Calculated properties

vdW-DF-C09 gives MgAg2Cd (Fm-3m, No. 225) a lowest optical-branch frequency at the BZ center (negative for an imaginary mode) of 104.9 1/cm.

PW91 gives BaSrMgReO6 (F-43m) (+1.5% uniaxial strain along [001]) an average DOS within approximately ±0.2 eV of the Fermi level of 0.391 states/eV per atom, a spin polarisation of the electronic states near the Fermi level of 78.42 % and a maximum site-projected spin moment of 0.661 Bohr magnetons.

DFT (PBEsol) gives TiIrCoAl (P4mm, No. 99) (remark: doubtful) a Fermi velocity averaged over the Fermi surface of 2.432 10⁵ m/s, a Drude plasma energy ħω_p along the c axis of 1.784 eV and a ρ0λ along c of 48.23 10⁻¹⁶ Ω m².

HSE06@PBE predicts that Pb2SiGeN4 (P3m1, No. 156) (biaxial ε∥ = +1%, (0001) plane) has a theoretical Eg of 1.5 eV.

DFT (PBE) gives B20 RuSi a theoretical Eg of 0.2 eV. Measurements on RuSi (P213) find a band gap of 0.31 eV (activated resistivity).

DFT (PBE) gives Ga2AlBN4 (Pm, No. 6) (remark: doubtful: it includes the strain energy of another functional's geometry) a ΔEf of -0.6 eV per atom.

DFT (PBEsol) gives InNiBr3 (Pnma, No. 62) a maximum site-projected spin moment of 1.300 Bohr magnetons.

MACE-MPA-0 (machine-learned potential) predicts that ZrWSn2Se4S4 (C2/m, No. 12) (biaxial ε∥ = -0.75%, (100) plane) has a V/N of 25 Å^3/atom.

DFT (PBEsol) predicts that Ce2SrPbO6 (R3, No. 146) (biaxial ε∥ = -1%, (11-20) plane) has a theoretical minimum direct band gap of 1.947 eV.

MACE-MPA-0 (machine-learned potential) gives CaTeO4 (Cmcm, No. 63) a lowest optical-branch frequency at the BZ center (negative for an imaginary mode) of 46.23 1/cm.

DFT (PBEsol) gives Cd2ZnS3 (C2, No. 5) (biaxial ε∥ = -1%, (001) plane) an electron effective mass of 0.13 m₀.

DFT (PBE) gives Ba2ZrTiO6 (P4/mmm, No. 123) (biaxial ε∥ = -3%, (110) plane) a strain-induced change in total energy of 28.42 meV per atom and an average of the two in-plane principal stresses (tension taken as positive) of -11.25 GPa.

PET-MAD-S 1.6 (machine-learned potential) predicts that InB2N3 (P3m1, No. 156) (remark: doubtful: it includes the strain energy of another functional's geometry) has a ΔEf of -0.1 eV per atom.

DFT (PBE) gives MnSi2 (I4/mmm, No. 139) an average DOS within approximately ±0.2 eV of the Fermi level of 0.285 states/eV per atom, a Fermi velocity averaged over the Fermi surface of 4.181 10⁵ m/s, a spin polarisation of the electronic states near the Fermi level of 71.53 %, a Hill shear modulus of 124.6 GPa, a Young's modulus E in the Hill approximation of 306.3 GPa and a maximum site-projected spin moment of 1.017 Bohr magnetons.

r²SCAN+rVV10 predicts that WO2 (P6_3/mmc, No. 194) has an elastic constant C33 of 63.06 GPa, an elastic constant C44 of 13.96 GPa and a ν (Hill average) of 0.260.

TPSS predicts that Ni (I4/mmm, No. 139) has a maximum site-projected spin moment of 0.003 Bohr magnetons. When Ni (fcc, Fm-3m) is measured, the ordered moment is 0.6 μB (for Ni, 0 K, neutron diffraction).

DFT (PBE) predicts that LuTaO4 (P2/c) has a V/N of 13 Å^3/atom. Measurements on it find a volume of 11.92 Å³/atom (diffraction).

BLYP gives Si2CGe (P3m1, No. 156) (remark: doubtful: it includes the strain energy of another functional's geometry) a ΔEf of 0.4 eV per atom.

DFT (PBE) gives BiAlH6 (Fm-3m) an average DOS within approximately ±0.2 eV of the Fermi level of 0.092 states/eV per atom.

SevenNet-l3i5 (machine-learned potential) predicts that inverse perovskite Ca3SnO has a lowest optical-branch frequency at the BZ center (negative for an imaginary mode) of 106.8 1/cm.

DFT (PBEsol) gives Sc2NbVAl4Sb4 (C222, No. 21) (biaxial ε∥ = -0.8%, (010) plane) a unit cell dimension a of 9.041 angstrom, a cell length b of 9.413 angstrom, a lattice parameter c of 5.278 angstrom, a density of 6.127 g cm⁻³, a mean nearest-neighbour (NN) spacing of 2.778 angstrom and a minimum distance from Al to its nearest neighbors of 2.775 angstrom.

DFT (PBEsol) predicts that a sheet of HfTaSSe3 (-1.6% biaxial strain in its plane) has a strain-induced change in total energy of 5.962 meV per atom and an average in-plane stress (tensile positive) of -1.678 N/m.

MACE-MPA-0 (machine-learned potential) gives Ni3Cu3Sn2 (Amm2, No. 38) (biaxial ε∥ = +0.75%, (001) plane) a V/N of 14 Å^3/atom.

DFT (PBEsol) gives MnV2RuO6 (R3, No. 146) a net spin moment of 0.7 Bohr magnetons per atom.